First-principles data

NaFe4As12 [Im-3]; DFT (PBE); net magnetic moment μ: 0.2 μ_B/atom
Fe2CoPd [P4/mmm], -1.5% biaxial strain in the (001) plane; vdW-DF-cx; net magnetic moment μ: 1.9 μ_B/atom
L12 Pd3Fe, +2.4% biaxial strain in the (001) plane; DFT (PBE); net magnetic moment μ: 1.1 μ_B/atom; vs experiment: unstrained Pd3Fe (Pm-3m): saturation moment per atom = 1.147 μB (experimental moment per unit cell)
cubic Fe2RuCd [Fm-3m, #225]; DFT (PBEsol); net magnetic moment μ: 1.6 μ_B/atom
monoclinic FeCrSiGe [P2_1, #4], +0.5% biaxial strain in the (100) plane; DFT (PBEsol); net magnetic moment μ: 0.3 μ_B/atom
cubic EuTiO3, at 12 GPa; DFT (PBE); net magnetic moment μ: 1.4 μ_B/atom; vs experiment: EuTiO3 (I4/mcm) at ambient pressure: saturation moment per atom = 1.386 μB (powder, in a saturating field, 1.3 K, saturation magnetisation above 1.4 T)
cubic MnFeTi4O8 [F-43m, #216], -2% biaxial strain in the (001) plane; DFT (PBEsol); net magnetic moment μ: 0.5 μ_B/atom
Ba3Fe2O5F2 [I4/mmm]; PBE+U; net magnetic moment μ: 0.0 μ_B/atom
rhombohedral Fe3PtNi4 [R-3m, #166]; DFT (PBE); net magnetic moment μ: 1.3 μ_B/atom
rhombohedral MnFeCo3Ni3 [R-3m, #166], +1.6% biaxial strain in the (0001) plane; DFT (r2SCAN); net magnetic moment μ: 1.7 μ_B/atom
trigonal SnReS2Se2 [P3m1, #156]; DFT (LDA); net magnetic moment μ: 0.1 μ_B/atom
orthorhombic La4Mn3FeSi4 [Pmm2, #25], +3% biaxial strain in the (001) plane, other dimensions held; WC (remark: doubtful); net magnetic moment μ: 0.4 μ_B/atom
LuScMn2O6 [P-3m1]; LAK; net magnetic moment μ: 0.8 μ_B/atom
orthorhombic SrEu [Cmmm, #65], +1.5% shear strain between [010] and [001]; PBE+D3(BJ)+U; net magnetic moment μ: 0.0 μ_B/atom
cubic MnZn [Pm-3m, #221]; DFT (PBEsol); net magnetic moment μ: 1.4 μ_B/atom
trigonal Ti2CrN3 [P-3m1, #164], +3% uniaxial strain along [0001]; DFT (PBE); net magnetic moment μ: 0.4 μ_B/atom
tetragonal Cu2SiO4 [I4_1/amd, #141], +2.4% biaxial strain in the (001) plane; DFT (PBE); net magnetic moment μ: 0.3 μ_B/atom
monoclinic WTi3O8 [C2/m, #12], +2.25% biaxial strain in the (010) plane; DFT (PBE); net magnetic moment μ: 0.1 μ_B/atom
tetragonal Ti2Rh3Co3 [P-4m2, #115], +0.5% biaxial strain in the (001) plane; DFT (PBE); net magnetic moment μ: 0.2 μ_B/atom
gamma-Fe; DFT (r2SCAN) (remark: not the ground state); net magnetic moment μ: 2.8 μ_B/atom; vs experiment: Fe (fcc, Fm-3m): saturation moment per atom = 2.5 μB (film, metastable fcc, epitaxial, high-spin, lattice constant 3.65 A)
CsCdCrF6 [Imma]; DFT (r2SCAN); net magnetic moment μ: 0.0 μ_B/atom
rhombohedral ordered Ta0.5Nb0.5Co2 [R-3m, #166]; DFT (r2SCAN); net magnetic moment μ: 1.0 μ_B/atom
W2CrS6O3 [Cmmm]; DFT (PBEsol); net magnetic moment μ: 0.2 μ_B/atom
tetragonal Pb2FeTaO6 [P4/mmm, #123], +5.4% shear strain between [110] and [001]; AM05 (remark: not the ground state); net magnetic moment μ: 0.4 μ_B/atom